[GW (G0W0 from r2SCAN)] SiC (Pbca), start: r²SCAN: computed bandgap energy = 3.78 eV [measured: SiC (4H, P63mc): band gap = 3.2 eV (scanning tunnelling spectroscopy)]
[DFT-PBE] Be3Al2C3 (P63/mmc): computed bandgap energy = 0.06 eV
[DFT-HSE06] Mg3CdZnTe5 (R3m): computed bandgap energy = 2.14 eV
[DFT-PBE] K3BeAlS4 (C2): computed bandgap energy = 3.19 eV
[DFT-r2SCAN] TlSrF3 (R-3m): computed bandgap energy = 3.66 eV
[r2SCAN+rVV10] NbOTe (P4/nmm): computed bandgap energy = 0.00 eV
[r2SCANh] CaZnOS (calcium zinc oxysulfide) (P3m1): computed bandgap energy = 3.97 eV [measured: CaZnOS (P63mc): band gap = 4.27 eV (powder, diffuse reflectance)]
[DFT-HSE06] BaSrHg2O4 (C2/m): computed bandgap energy = 3.96 eV
[DFT-r2SCAN] LiLa(SO4)2 (P-3m1): computed bandgap energy = 4.74 eV
[DFT-PBE] PdPt4Ga3 (Pbam): computed bandgap energy = 0.00 eV
[r2SCAN+rVV10] Bi2S3 (bismuth sulfide) (Pnma): computed bandgap energy = 1.28 eV [measured: band gap = 1.25 eV (orthorhombic)]
[r2SCAN+rVV10] PbCdO3 (R-3): computed bandgap energy = 0.28 eV
[DFT-r2SCAN] Mg5PbBi2 (R3m): computed bandgap energy = 0.00 eV
[r2SCAN+U] Mn2As2O7 (C2): computed bandgap energy = 2.33 eV
[DFT-HSE06] Cs2ZrO3 (cesium zirconate) (Cmcm): computed bandgap energy = 5.42 eV
[DFT-PBEsol] Ca2Cu3O6 (C2/m): computed bandgap energy = 0.00 eV
[DFT-r2SCAN] W5BP2 (I4/mcm): computed bandgap energy = 0.00 eV
[DFT-r2SCAN] Sr2MnTcO6 (R-3): computed bandgap energy = 0.00 eV
[DFT-HSE06] CsKPtAs2 (Cmcm): computed bandgap energy = 1.52 eV
[DFT-HSE06] BeCN2 (I-4m2): computed bandgap energy = 5.02 eV
[r2SCAN+U] CoMnCrO4 (C2/c): computed bandgap energy = 0.48 eV
[DFT-PBE] YOs4B4 (P42/nmc), no spin: computed bandgap energy = 0.00 eV
[DFT-r2SCAN] ScNi4B2 (P42/mnm): computed bandgap energy = 0.00 eV
[DFT-r2SCAN] YGa2 (P6/mmm): computed bandgap energy = 0.00 eV [measured: band gap = 0 eV (C32, a metal, no gap)]